Calculated properties

Compound & Space group & experiment & Theory & Remark & Net moment [μB per atom] \\
\hline
sodium indium selenide (NaInSe$_2$) & I4/mcm, #140 & - & HSEsol & - & 0.0 \\
copper chromium sulfide (CuCr$_2$S$_4$) & C2/m, #12 & CuCr2S4 (Fd-3m): saturation moment per atom = 0.6571 μB (polycrystal, 4.2 K, pendulum magnetometer) & DFT (PBE) & - & 0.0 \\
barium sulfide (Ba$_4$S$_3$) & Pm$\bar{3}$m, #221 & - & r2SCAN meta-GGA & - & 0.0 \\
USiTe$_3$ & R$\bar{3}$, #148 & - & DFT (PBE) & - & 0.0 \\
bismuth hafnium sulfide (Bi$_2$Hf$_5$S$_{13}$) & R$\bar{3}$m, #166 & - & r²SCAN+rVV10 & - & 0.0 \\
ordered Ni$_3$Ga$_{0.5}$Al$_{0.5}$ & P4/mmm, #123 & - & r2SCAN meta-GGA & - & 0.2 \\
rubidium copper fluoride (RbCuF$_4$) & I4/mcm, #140 & - & r2SCAN meta-GGA & - & 0.0 \\
barium uranium oxide (BaUO$_4$) & I4$_1$/a, #88 & - & r2SCAN meta-GGA & - & 0.0 \\
silver nickel bromide (Ag$_2$NiBr$_6$) & R$\bar{3}$, #148 & - & r²SCAN+rVV10 & - & 0.4 \\
cesium osmium oxide (Cs$_2$OsO$_4$) & Amm2, #38 & - & r2SCAN meta-GGA & - & 0.0 \\
Eu2PI & R-3m & - & r²SCAN+rVV10 & the magnetic order is undecided & 3.5 \\
rubidium tantalum fluoride (RbTaF$_6$) & P6$_3$/mmc, #194 & - & r2SCAN meta-GGA & - & 0.0 \\
intermetallic LiCu$_3$ & P4/mmm, #123 & - & DFT (PBEsol) & - & 0.0 \\
Li$_7$Ge$_2$O$_6$F$_3$ & P$\bar{3}$1m, #162 & - & r²SCANh & - & 0.0 \\
CuSbF8 & Cmme & - & DFT (PBE) & - & 0.0 \\
Y$_2$GeIBr & P3m1, #156 & - & r²SCAN+rVV10 & - & 0.0 \\
K$_2$MnP$_2$O$_7$ & P$\bar{4}$2$_1$m, #113 & - & r²SCAN+U & - & 0.0 \\
barium niobium sulfide (BaNb$_6$S$_8$) & R$\bar{3}$, #148 & - & DFT (PBE) & - & 0.0 \\
CsFeCl3F & Pmma & - & r²SCAN+U & - & 0.0 \\
EuBiO$_2$Br$_2$ & P4mm, #99 & - & r²SCAN+rVV10 & the magnetic order is undecided & 1.0 \\
PdSeS & P$\bar{1}$, #2 & - & vdW-DF3-opt2 & - & 0.0 \\
scandium americium oxide (Sc$_6$AmO$_{12}$) & R$\bar{3}$, #148 & - & r2SCAN meta-GGA & - & 0.2 \\
fluorite-type PtSn$_2$ & Fm$\bar{3}$m, #225 & - & r2SCAN meta-GGA & - & 0.0 \\
manganese fluoride (MnF$_3$) & Imma, #74 & - & r²SCAN+U & - & 1.0 \\